Simulation summary

alpha-PbO2-type stannic oxide (Pbcn), uniaxially strained by -1.2% along [001] by DFT (r2SCAN) → volume per atom 11.9 Å³/atom; vs experimental value: unstrained SnO2 (P42/mnm): volume 11.91 Å³/atom (diffraction)
CsKPb2As2 (P3m1) by PET-OMat-S+D3(BJ) (machine-learned potential) → ΔHf -0.31 eV per atom
PtAgF6 (R-3), +1% uniaxial strain along [1-100] by PET-MAD-S 1.6 (machine-learned potential) → volume per atom 13.8 Å³/atom
VRe (Pm3̄m) by PET-OMat-S (machine-learned potential) → ΔHf -0.36 eV per atom